DFT results

DFT (PBEsol) predicts that Zr2LaNaO6 (space group P4/mmm, #123) has a formation energy of -3.23 eV/atom.
DFT (PBEsol) predicts that FeSi (space group Pm-3m) has a formation energy of -0.62 eV/atom. Experiment gives FeSi (P213) a formation enthalpy of -78.5 kJ/mol (at 298 K, by metal solution calorimetry).